First-principles data

Task: estimate the PET-MAD-S 1.6 (machine-learned potential) result for Nb5Si8Zr3 in Pm, #6.
Answer: average volume per atom 16 Å3/atom

Q: What does r2SCAN+SOC give for W in Cccm, #66?
A: The average volume per atom is 16 Å3/atom.
Experiment gives W (Im-3m) a volume of 15.85 Å³/atom (298 K, diffraction).